First-principles data

ilmenite-type magnesium metagermanate by LDA => orientationally averaged electronic relative permittivity ε$_r$,∞ 3.556, isotropically averaged refractive index n(λ → ∞) 1.886, birefringence Δn (n$_e$ − n$_o$) -0.088 [experimental value: MgGeO3 (phase not stated): refractive index 1.759 (at 589 nm, greatest principal value)]
Ca$_6$As$_3$BrCl$_2$ in P31m, trigonal by PBEsol => orientationally averaged electronic relative permittivity ε$_r$,∞ 5.224, isotropically averaged refractive index n(λ → ∞) 2.286
ScBN$_2$ in Pmc2$_1$, orthorhombic by r2SCAN => orientationally averaged electronic relative permittivity ε$_r$,∞ 6.693, isotropically averaged refractive index n(λ → ∞) 2.587
Ce$_3$HfO$_8$ in Pm$\bar{3}$m, cubic by PBE => orientationally averaged electronic relative permittivity ε$_r$,∞ 7.388, isotropically averaged refractive index n(λ → ∞) 2.718, birefringence Δn (n$_e$ − n$_o$) 0.000
SiS2-type beryllium bromide by PBE+D3(BJ) => orientationally averaged electronic relative permittivity ε$_r$,∞ 3.121, isotropically averaged refractive index n(λ → ∞) 1.767
NaAlSSe in R3m, rhombohedral by PBE => orientationally averaged electronic relative permittivity ε$_r$,∞ 5.832
SnGe$_5$C$_6$ in P31m, trigonal by PBEsol => orientationally averaged electronic relative permittivity ε$_r$,∞ 8.268, isotropically averaged refractive index n(λ → ∞) 2.876, birefringence Δn (n$_e$ − n$_o$) 0.057
defect chalcopyrite ZnGa2Te4 in I-4 by PBE (remark: doubtful) => orientationally averaged electronic relative permittivity ε$_r$,∞ 10.57, isotropically averaged refractive index n(λ → ∞) 3.251
arsenic pentafluoride in I4/m, tetragonal by r²SCAN+D3(BJ) => orientationally averaged electronic relative permittivity ε$_r$,∞ 2.014, isotropically averaged refractive index n(λ → ∞) 1.419, birefringence Δn (n$_e$ − n$_o$) 0.077
Ge$_2$SnN$_4$ in R3m, rhombohedral by r2SCAN (remark: doubtful) => orientationally averaged electronic relative permittivity ε$_r$,∞ 7.279
CaCdZn2O4 in Amm2 by PBEsol (remark: doubtful) => orientationally averaged electronic relative permittivity ε$_r$,∞ 5.087, isotropically averaged refractive index n(λ → ∞) 2.256
InGa$_3$P$_4$ in Cm, monoclinic by PBE (remark: doubtful) => orientationally averaged electronic relative permittivity ε$_r$,∞ 10.64, isotropically averaged refractive index n(λ → ∞) 3.263
RbAgTiO3 in C2/c by PBEsol => orientationally averaged electronic relative permittivity ε$_r$,∞ 4.461, isotropically averaged refractive index n(λ → ∞) 2.112
SiGe$_2$N$_4$ in I$\bar{4}$2d, tetragonal by PBE => orientationally averaged electronic relative permittivity ε$_r$,∞ 5.410, isotropically averaged refractive index n(λ → ∞) 2.326, birefringence Δn (n$_e$ − n$_o$) -0.011
AlN in Fm-3m by PBEsol => orientationally averaged electronic relative permittivity ε$_r$,∞ 5.153, isotropically averaged refractive index n(λ → ∞) 2.270, birefringence Δn (n$_e$ − n$_o$) 0.000 [experimental value: AlN (P63mc): electronic permittivity 4.6; AlN (wurtzite, P63mc): refractive index 2.15 (300 K, infrared)]
Al6P2As3Sb in Cm by PBEsol => orientationally averaged electronic relative permittivity ε$_r$,∞ 9.657, isotropically averaged refractive index n(λ → ∞) 3.108
Ge$_3$Sn$_2$SiN$_8$ in R$\bar{3}$m, rhombohedral by PBE => orientationally averaged electronic relative permittivity ε$_r$,∞ 7.510, isotropically averaged refractive index n(λ → ∞) 2.740
In$_3$GaS$_4$ in Pm, monoclinic by PBE+D3(BJ) (remark: doubtful) => orientationally averaged electronic relative permittivity ε$_r$,∞ 7.099
InAl$_3$O$_6$ in R3, rhombohedral by PBE => orientationally averaged electronic relative permittivity ε$_r$,∞ 3.707
lithium metasilicate in Cmc2$_1$, orthorhombic by PBEsol => orientationally averaged electronic relative permittivity ε$_r$,∞ 2.722, isotropically averaged refractive index n(λ → ∞) 1.650 [experimental value: refractive index 1.584 (at 589 nm, least principal value)]
cubic boron antimonide by PBEsol (remark: doubtful) => orientationally averaged electronic relative permittivity ε$_r$,∞ 11.32, isotropically averaged refractive index n(λ → ∞) 3.365
Cu$_2$InAlO$_4$ in C2/m, monoclinic by PBEsol (remark: doubtful) => orientationally averaged electronic relative permittivity ε$_r$,∞ 5.486, isotropically averaged refractive index n(λ → ∞) 2.342
Li$_2$PNO$_6$ in R32, rhombohedral by RPBE => orientationally averaged electronic relative permittivity ε$_r$,∞ 2.608
KAgSb$_2$S$_4$ in C2, monoclinic by PBEsol (remark: doubtful) => orientationally averaged electronic relative permittivity ε$_r$,∞ 8.673, isotropically averaged refractive index n(λ → ∞) 2.945
Al$_3$InSbAs$_3$ in R3m, rhombohedral by PBE (remark: doubtful) => orientationally averaged electronic relative permittivity ε$_r$,∞ 12.62
ordered Ba0.5Sr0.5HfO3 in Fm-3m, no. 225 by PBE => orientationally averaged electronic relative permittivity ε$_r$,∞ 4.500, isotropically averaged refractive index n(λ → ∞) 2.121, birefringence Δn (n$_e$ − n$_o$) 0.000
ScAlN$_2$ in Pmn2$_1$, orthorhombic by PBEsol => orientationally averaged electronic relative permittivity ε$_r$,∞ 6.306
InAlGaN$_3$ in Cc, monoclinic by r²SCAN+D3(BJ) => orientationally averaged electronic relative permittivity ε$_r$,∞ 5.455, isotropically averaged refractive index n(λ → ∞) 2.336
Mg$_2$SO in P4/mmm, tetragonal by PBEsol => orientationally averaged electronic relative permittivity ε$_r$,∞ 4.572, isotropically averaged refractive index n(λ → ∞) 2.138, birefringence Δn (n$_e$ − n$_o$) -0.021
KRbAgAlF$_6$ in F$\bar{4}$3m, cubic by r²SCAN+D3(BJ) => orientationally averaged electronic relative permittivity ε$_r$,∞ 2.187, isotropically averaged refractive index n(λ → ∞) 1.479, birefringence Δn (n$_e$ − n$_o$) 0.000
Li4I3Cl in Pm-3m by PBE => orientationally averaged electronic relative permittivity ε$_r$,∞ 3.803, isotropically averaged refractive index n(λ → ∞) 1.950, birefringence Δn (n$_e$ − n$_o$) 0.000
tetragonal strontium titanate in I4/mcm, tetragonal by r²SCAN+D3(BJ)-ATM => orientationally averaged electronic relative permittivity ε$_r$,∞ 5.640, isotropically averaged refractive index n(λ → ∞) 2.375, birefringence Δn (n$_e$ − n$_o$) 0.003 [experimental value: SrTiO3 (cubic perovskite, Pm-3m): electronic permittivity 5.1 (single crystal, ellipsometry); SrTiO3 (cubic, Pm-3m): refractive index 2.41 (mean index); SrTiO3 (phase not stated): size of the birefringence 0.001 (single crystal, 99% 18O-substituted, ferroelectric, approximate low-temperature maximum, zero field, rotating analyzer)]